Calculated properties

r²SCAN+U run on CuCr2O4 (space group I41/amd) (remark: without LO-TO splitting) finished: highest Γ-point phonon frequency = 639 1/cm
DFT-r2SCAN run on BiAsO₃ (space group No. 14) (remark: without LO-TO splitting) finished: highest Γ-point phonon frequency = 759 1/cm
r²SCAN+rVV10 run on CsCuUSe3 (space group Cmcm) (remark: without LO-TO splitting) finished: highest Γ-point phonon frequency = 204 1/cm
r²SCAN+rVV10 run on Ba3BiO3Cl3 (space group Pnma) (remark: without LO-TO splitting) finished: highest Γ-point phonon frequency = 616 1/cm
DFT-r2SCAN run on Ca2MgPtO6 (space group P21/c) (remark: without LO-TO splitting) finished: highest Γ-point phonon frequency = 700 1/cm
r²SCAN+U run on VP₂O₇ (space group No. 4) (remark: without LO-TO splitting) finished: highest Γ-point phonon frequency = 1256 1/cm
DFT-r2SCAN run on Mn₃Fe₃Si₂ (space group No. 160) (remark: without LO-TO splitting) finished: highest Γ-point phonon frequency = 355 1/cm
DFT-r2SCAN run on V₃Te₄ (space group No. 12) (remark: has imaginary modes; without LO-TO splitting) finished: highest Γ-point phonon frequency = 229 1/cm
DFT-r2SCAN run on Ga₂TiO₅ (space group No. 4) (remark: without LO-TO splitting) finished: highest Γ-point phonon frequency = 843 1/cm
DFT-r2SCAN run on Ni2In-type CaF₂ (remark: has imaginary modes; without LO-TO splitting) finished: highest Γ-point phonon frequency = 426 1/cm [expt.: CaF2 (fluorite, Fm-3m): highest zone-centre phonon = 320 cm⁻¹ (Raman spectroscopy)]
DFT-r2SCAN run on KSn(SO₄)F (space group No. 2) (remark: without LO-TO splitting) finished: highest Γ-point phonon frequency = 1183 1/cm
DFT-r2SCAN run on MnCoAl₂ (space group No. 123) (remark: without LO-TO splitting) finished: highest Γ-point phonon frequency = 351 1/cm
r²SCAN+U+rVV10 run on TlMnCl3 (space group Pnma) (remark: without LO-TO splitting) finished: highest Γ-point phonon frequency = 271 1/cm
DFT-r2SCAN run on Ag2ZnZr2F14 (space group C2/m) (remark: without LO-TO splitting) finished: highest Γ-point phonon frequency = 622 1/cm
DFT-r2SCAN run on Na3SbO3 (space group I-43m) (remark: without LO-TO splitting) finished: highest Γ-point phonon frequency = 672 1/cm
DFT-r2SCAN run on Cu₁₅Si₄ (space group No. 220) (remark: without LO-TO splitting) finished: highest Γ-point phonon frequency = 330 1/cm